Task: estimate the DFT (PBEsol) result for Al5Ga2P4Sb3 (R3m, No. 160).
Answer: bulk modulus 67 GPa

Task: estimate the DFT (PBEsol) result for SnY6SiC2 (Fm-3m, No. 225).
Answer: bulk modulus 90 GPa

Q: What does DFT (PBEsol) give for AlRhMo (I4mm, No. 107)?
A: The bulk modulus is 227 GPa.

Task: estimate the WC result for indium(III) phosphate (I-4, No. 82).
Answer: bulk modulus 19 GPa
In experiments on InPO4 (Cmcm), the bulk modulus is 97 GPa (powder, synchrotron XRD in a diamond anvil cell).

Task: estimate the HISS result for GaRb2F5 (P4/mmm, No. 123).
Answer: bulk modulus 25 GPa

Task: estimate the DFT (PBEsol) result for Cd2BaCs2O4 (C2/m, No. 12).
Answer: bulk modulus 43 GPa

Task: estimate the DFT (PBEsol) result for CuGa4AlTe8 (P-42m).
Answer: bulk modulus 36 GPa

Task: estimate the DFT (PBEsol) result for HgMgCd4Se5Te (Cm, No. 8).
Answer: bulk modulus 49 GPa

Q: What does DFT (r2SCAN) give for Al2Ga2As3P (Cmm2, No. 35)?
A: The bulk modulus is 78 GPa.

Task: estimate the SevenNet-l3i5 (machine-learned potential) result for Sn7Ge6PbSi2 (Pm, No. 6).
Answer: bulk modulus 51 GPa

Task: estimate the DFT (PBEsol) result for TiAuAl (F-43m).
Answer: bulk modulus 130 GPa

Task: estimate the PET-OMat-S (machine-learned potential) result for AgPt7 (Fm-3m, No. 225).
Answer: bulk modulus 224 GPa

Q: What does SevenNet-l3i5 (machine-learned potential) give for CuRb2Sc3O6 (C2/m, No. 12)?
A: The bulk modulus is 77 GPa.

Task: estimate the DFT (PBEsol) result for Cu2Ir (P-3m1, No. 164).
Answer: bulk modulus 233 GPa

Q: What does MACE-MPA-0 (machine-learned potential) give for NbTaAl2O8 (Imm2, No. 44)?
A: The bulk modulus is 200 GPa.

Q: What does DFT (PBEsol) give for Ba2Sr2AsBiO (Imm2)?
A: The bulk modulus is 39 GPa.

Q: What does PET-OMAD-S (machine-learned potential) give for CaB2C2 (Pnnm, No. 58)?
A: The bulk modulus is 116 GPa.

Task: estimate the DFT (PBEsol) result for GaNiY (P63/mmc, No. 194).
Answer: bulk modulus 95 GPa

Q: What does DFT (PBEsol) give for Sc2Sr2Si2O (I4/mmm, No. 139)?
A: The bulk modulus is 63 GPa.

Task: estimate the SevenNet-0 (machine-learned potential) result for NbTa3N4 (Pmm2, No. 25).
Answer: bulk modulus 332 GPa

Task: estimate the SevenNet-0 (machine-learned potential) result for Ni2Mn (C2/m, No. 12) (remark: not the ground state).
Answer: bulk modulus 151 GPa

Task: estimate the PET-OMAD-S (machine-learned potential) result for MoZr3C2N2 (P-6m2, No. 187).
Answer: bulk modulus 248 GPa

Q: What does BEEF-vdW give for SrGaP (P3m1)?
A: The bulk modulus is 40 GPa.

Q: What does PET-OMat-S (machine-learned potential) give for TlBaLiSb2 (I-4m2, No. 119)?
A: The bulk modulus is 29 GPa.